{"compound": "thallium hafnium bromide (Tl2HfBr6)", "space_group": "P2_1/c", "method": "r²SCAN+rVV10", "volume [Å³/atom]": 31.7}
{"compound": "Sr3(BO3)P", "space_group": "P63/mmc", "expt.": "volume 19.02 Å³/atom (diffraction)", "method": "DFT (r2SCAN)", "volume [Å³/atom]": 19.1}
{"compound": "calcite-type InBO3", "space_group": "R-3c", "expt.": "volume 10.36 Å³/atom (296 K, diffraction)", "method": "DFT (PBE)", "volume [Å³/atom]": 10.9}
{"compound": "BiTeCl", "space_group": "P63mc", "method": "r²SCAN+rVV10", "volume [Å³/atom]": 33.0}
{"compound": "CrB-type VB", "space_group": "Cmcm", "expt.": "volume 9.43 Å³/atom (diffraction)", "method": "DFT (PBE)", "volume [Å³/atom]": 9.1}
{"compound": "PbBrF", "space_group": "P4/nmm", "expt.": "volume 22.10 Å³/atom (diffraction)", "method": "DFT (PBE)", "volume [Å³/atom]": 24.6}
{"compound": "Ni1 P4 Si3", "space_group": "P-43m", "expt.": "Ni1 P4 Si3 (I-42m): volume 17.22 Å³/atom (diffraction)", "method": "DFT (PBE)", "volume [Å³/atom]": 17.7}
{"compound": "GdMnAu2 intermetallic", "space_group": "R-3m", "method": "DFT (r2SCAN)", "volume [Å³/atom]": 21.0}